DFT results

Mg-Pt-Au compound MgPtAu in Pnma by DFT-r2SCAN => V/N 16 A^3/atom
AgHgSeBr in Pmma by r2SCAN+rVV10 => V/N 27 A^3/atom
LaBi(PO4)2 in I-4m2 by DFT-r2SCAN => V/N 13 A^3/atom
CaHPO4 in P21 by DFT-PBEsol => V/N 11 A^3/atom [experiment: CaHPO4 (P1): volume 11.05 Å³/atom (diffraction)]
Ir2GeTe in P3m1 by DFT-r2SCAN => V/N 21 A^3/atom
calcium tin chloride CaSn2Cl6 in R-3m by r2SCAN+rVV10 => V/N 29 A^3/atom
Au3I2Br in Cmme by r2SCAN+rVV10 => V/N 30 A^3/atom
LaRhSi in P213 by DFT-PBEsol => V/N 21 A^3/atom
copper palladium oxide CuPdO2 in Pmmm by DFT-r2SCAN => V/N 12 A^3/atom
C16 CuAl2 by DFT-r2SCAN => V/N 14 A^3/atom [experiment: volume 14.96 Å³/atom (diffraction)]
Ba4PtO6 in R-3c by DFT-r2SCAN => V/N 17 A^3/atom [experiment: volume 17.26 Å³/atom (diffraction)]
Sr3Sn4Se7 in P21/c by r2SCAN+rVV10 => V/N 29 A^3/atom
cesium iridium phosphide CsIr2P2 in I4/mmm by DFT-PBE => V/N 23 A^3/atom
samarium vanadium boride SmVB4 in Pbam by DFT-r2SCAN => V/N 10 A^3/atom
iron cobalt phosphide FeCoP4 in P2/m by DFT-r2SCAN => V/N 13 A^3/atom
yttrium magnesium iodide YMgI5 in P2/m by r2SCAN+rVV10 => V/N 40 A^3/atom